Calculated properties

compound  space group  system  experimental value  method  remark  result
wurtzite BP  -  uniaxial strain ∥ [11-20]: -1.6%  unstrained BP (F-43m): volume 11.77 Å³/atom (diffraction)  DFT (LDA)  -  cell volume per atom 11 Å³ per atom
B2 PdMn  -  +2% (110) biaxial strain  unstrained PdMn (Pm-3m): volume 15.63 Å³/atom (diffraction)  DFT-HSE06  not the ground state  cell volume per atom 16 Å³ per atom
HCl  P63mc  -  HCl (Cmc21): volume 19.77 Å³/atom (diffraction)  PET-OMat-S (machine-learned potential)  -  cell volume per atom 25 Å³ per atom
RuPbTeO6  P312  at a pressure of 5 GPa  -  DFT-HSE06  -  a 5.199 angstrom; c 5.230 angstrom; mass per unit volume 7.214 g cm⁻³; average distance from each atom to its closest neighbor 1.994 angstrom; minimum first-shell distance around Pb 2.511 angstrom; longest Pb–neighbour distance in the first coordination sphere 2.511 angstrom
CdCu2GeSe2Te2  Fmm2  -  -  DFT-HSE06  -  computed band gap 0.6 eV
RuNa2Br6  R-3  -  -  PBEsol+DMFT  -  largest persistent d-electron local moment in the paramagnet 1.813 μB; maximum short-time (τ = 0) d-shell moment 2.194 μB
AsSCl  P63mc  -  -  rev-vdW-DF2  -  CBM effective mass 0.48 m₀
La2AuSi  Pmmm  -  -  MACE-MPA-0 (machine-learned potential)  doubtful: it relaxed to a cell whose proportions differ from the given one's by over 8%  E_form -0.7 eV per atom
Cs3RbSe2  P-4m2  -  -  DFT-PBEsol  -  lowest Γ-point phonon frequency excluding acoustic modes (imaginary reported as negative) 38.36 cm-1; orientationally averaged electronic relative permittivity ε_r,∞ 3.616; directionally averaged long-wavelength refractive index 1.902; signed birefringence (n_ε − n_ω) 0.000
TiLaBN  P4/nmm  with the lattice vectors of LaRuBN  -  DFT-HSE06  -  average DOS within approximately ±0.2 eV of the Fermi level 0.421 states/eV per atom
GaAl2BAs4  P3m1  -  -  DFT-PBEsol  -  incompressibility 79 GPa
AlB4Sb5  R3m  -  -  TM  -  average DOS within approximately ±0.2 eV of the Fermi level 0.144 states/eV per atom
Li3O  P-31m  with the lattice vectors of Ag3O  -  DFT-r2SCAN  -  average distance from each atom to its closest neighbor 1.903 angstrom; avg. NN distance at the Li site (2 neighbors) 1.903 angstrom
AlInHf4  P-6m2  -  -  DFT-HSE06  doubtful: it includes the strain energy of another functional's geometry  E_form -0.2 eV per atom
hcp Fe  P63/mmc  +2.25% shear deformation between [0001] and [1-100]  -  PET-OMat-S (machine-learned potential)  -  total energy per atom referenced to zero strain 1.770 meV atom⁻¹; shear component of the stress tensor 2.448 GPa
CaF2-type NiSi2  -  uniaxial strain ∥ [110]: +3%  -  vdW-DF2  -  lowest Γ-point phonon frequency excluding acoustic modes (imaginary reported as negative) 234.6 cm-1
Nb2SrPb3O9  P-3m1  -  -  DFT-PBEsol  -  E_form -2.1 eV per atom
BeCa3N2O  P4/mmm  -  -  PET-OMAD-S (machine-learned potential)  -  lowest Γ-point phonon frequency excluding acoustic modes (imaginary reported as negative) 127.8 cm-1; directionally averaged lattice thermal conductivity κ_L at 300 K 10.11 W/(m K); lattice thermal conductivity κ_⊥ (normal to c) at 300 K 11.98 W/(m K); phonon thermal conductivity along the c-axis at 300 K 6.353 W/(m K); isotropic average of the lattice thermal conductivity tensor at 300 K in the absence of isotopic disorder 10.28 W/(m K)
Cd4HgS2Se3  R3m  -  -  PET-OMat-S (machine-learned potential)  -  cell volume per atom 29 Å³ per atom
Nb2NiO6  C2/m  -  Nb2NiO6 (Pbcn): volume 11.09 Å³/atom (diffraction)  DFT-PBEsol  -  cell volume per atom 12 Å³ per atom
MoHf3N  Pm-3m  -  -  rSCAN  -  E_form -0.8 eV per atom
AlKSbH  R3m  -  -  r2SCANh  -  computed band gap 2.5 eV
Ta2ScLaO8  C2  -3% (100) biaxial strain  -  evGW0@PBEsol  -  computed band gap 5.9 eV
CuAgBaSi  R3m  -  -  DFT-r2SCAN  -  E_form -0.2 eV per atom
BaNaSF  P4/nmm  +3.6% uniaxial deformation along [001], cell otherwise fixed  -  DFT-r2SCAN  -  lowest Γ-point phonon frequency excluding acoustic modes (imaginary reported as negative) 60.90 cm-1; orientationally averaged electronic relative permittivity ε_r,∞ 3.416; directionally averaged long-wavelength refractive index 1.848; signed birefringence (n_ε − n_ω) -0.063
LuSbO4  C2/c  -  -  SevenNet-l3i5 (machine-learned potential)  -  cell volume per atom 12 Å³ per atom
Nb2TiZrSi2  P4mm  -  -  revTPSS  -  E_form -0.7 eV per atom
Ca2SiGeO6  Pmc21  -  -  PBE0  -  computed band gap 6.5 eV
SnLi4SiS6  Cm  -  -  evGW0@r2SCAN  -  computed smallest direct gap 4.747 eV
InFe5  P-3m1  -  -  DFT-r2SCAN  -  E_form 0.1 eV per atom
TaCrSr2O6  I4/m  -  -  DFT-PBEsol  not the ground state  cell volume per atom 12 Å³ per atom
CoFe2  P-3m1  +3% (0001) biaxial strain  -  DFT (LDA)  -  magnetization M 2.3 Bohr magnetons per atom